monoclinic K3AgBr3I [Cm]; DFT-HSE06 (remark: without LO-TO splitting); highest optical phonon frequency at Γ 148 cm⁻¹
tetragonal O [P42/mnm]; HSE06+D3 (remark: doubtful: two programs disagree under rVV10); cell volume per atom 19 Å3/atom
trigonal HfNbSe2Te2 [P-3m1], using the HfTiSe2Te2 cell parameters; r2SCAN+D3(BJ); DOS near E_F (about ±0.2 eV) 0.541 states/eV per atom
monoclinic MgWS4 [P2/c]; DFT-r2SCAN (remark: without LO-TO splitting); highest optical phonon frequency at Γ 456 cm⁻¹
monoclinic Cd3HgZn2Te6 [Cm]; PET-OMat-S (machine-learned potential); cell volume per atom 34 Å3/atom
PtIrSi [P4/nmm], on the lattice of PtNiSi; DFT-PBEsol; c-axis resistivity scaling figure of merit (ρ_0λ) 12.81 10⁻¹⁶ Ω m²
tetragonal Ba2MgS2Br2 [I4/mmm]; DFT-r2SCAN; cell volume per atom 29 Å3/atom
Heusler TiCu2Al, (001) plane strained biaxially by -1.6%; EAM (force field); minimum optical phonon frequency ω_min at the Γ point (imaginary modes negative) 149.6 cm⁻¹
rhombohedral RhPt [R-3m]; RPA@r2SCAN; E − E(P4/mmm) 3.39 meV/atom
Hg2Mg3S4Se [R3m]; optB86b-vdW; calculated band gap 0.2 eV
orthorhombic ordered Cs2AuSb0.5P0.5 [Amm2]; DFT-r2SCAN (remark: without LO-TO splitting); highest optical phonon frequency at Γ 300 cm⁻¹
monoclinic CoNiAl2 [Cm]; DFT-HSE06; DOS near E_F (about ±0.2 eV) 0.330 states/eV per atom; average band velocity magnitude at E_F 5.270 10⁵ m/s
orthorhombic Ga3As2Sb [Pmn21]; DFT-r2SCAN; minimum optical phonon frequency ω_min at the Γ point (imaginary modes negative) 51.07 cm⁻¹; average lattice thermal conductivity at room temperature 20.58 W/(m K); direction-averaged lattice contribution to the thermal conductivity at room temperature with every element isotopically pure 20.97 W/(m K)
LaScSbTe [R3m], on the lattice of LaYSbTe; DFT-r2SCAN; product of resistivity and electron mean free path in the ab plane 22.00 10⁻¹⁶ Ω m²; c-axis resistivity scaling figure of merit (ρ_0λ) 21.59 10⁻¹⁶ Ω m²
wurtzite BP, -2.4% axial strain in the [0001] direction; GFN1-xTB (tight binding); calculated E_g (direct) 2.524 eV; vs measured: BP (F-43m): smallest direct gap 4.25 eV (film, photo- and electroreflectance)
rhombohedral CaBi2HfO6 [R3], at a pressure of 6 GPa; DFT-r2SCAN (remark: doubtful: two programs disagree under PBEsol); unit-cell edge length c 14.25 angstrom
tetragonal Zn2Al [I4/mmm]; DFT-r2SCAN (remark: without LO-TO splitting); highest optical phonon frequency at Γ 335 cm⁻¹
trigonal TiAs2O6F2 [P-3m1]; optB86b-vdW (remark: doubtful); m_h* (harmonic average over directions) 2.104 m0
tetragonal Sn8PbGe [P4/m]; MACE-MPA-0 (machine-learned potential) (remark: doubtful: it relaxed to a cell whose proportions differ from the given one's by over 8%); ΔH_f 0.1 eV atom⁻¹
tetragonal Fe2Co [I4/mmm]; MEAM (force field) (remark: without LO-TO splitting); highest optical phonon frequency at Γ 289 cm⁻¹
rhombohedral PdPtBr6 [R-3]; PET-MAD-S 1.6 (machine-learned potential); ΔH_f -0.5 eV atom⁻¹
triclinic ordered CsTaTe0.5S0.5Se2 [P1], using the Cs2V2TeSSe4 cell parameters; DFT (LDA); DOS near E_F (about ±0.2 eV) 0.219 states/eV per atom
PbSi4C2Ge3 [Imm2]; DFT-r2SCAN; DOS near E_F (about ±0.2 eV) 0.129 states/eV per atom
tetragonal Fr2WOCl5 [I4mm], under biaxial strain of +3% in the (001) plane, other dimensions fixed; HSE12; calculated band gap 0.0 eV
MgZn5S2Se2Te2 [C2]; DFT-r2SCAN; m_h* (harmonic average over directions) 0.330 m0; largest normal-mode wavenumber at the simulation cell's Brillouin-zone center 328.4 cm⁻¹; formation energy referenced to the Imm2 phases of Mg3SSeTe and Zn3SSeTe -7.867 meV/atom
WC-type MoP, (11-20) plane strained biaxially by -2%; BLYP; cell volume per atom 15 Å3/atom; vs measured: unstrained MoP (P-6m2): volume 14.35 Å³/atom (diffraction)
RuPdInGa [Pmmm]; DFT-PBEsol; bulk elastic modulus 176 GPa
Zr3SeS5 [R3]; evGW0@r2SCAN; calculated band gap 1.8 eV
orthorhombic CsPbI3 [Cmcm]; DFT-r2SCAN (remark: without LO-TO splitting); highest optical phonon frequency at Γ 106 cm⁻¹
monoclinic Cd6S2Te3Se [Cm]; DFT-r2SCAN (remark: without LO-TO splitting); highest optical phonon frequency at Γ 264 cm⁻¹
Mn3Si [Pm-3n]; DFT-PBEsol; total magnetic moment per atom 0.4 Bohr magnetons per atom
Sr2CdIn3 [Cm]; TM (remark: doubtful: it includes the strain energy of another functional's geometry); ΔH_f -0.4 eV atom⁻¹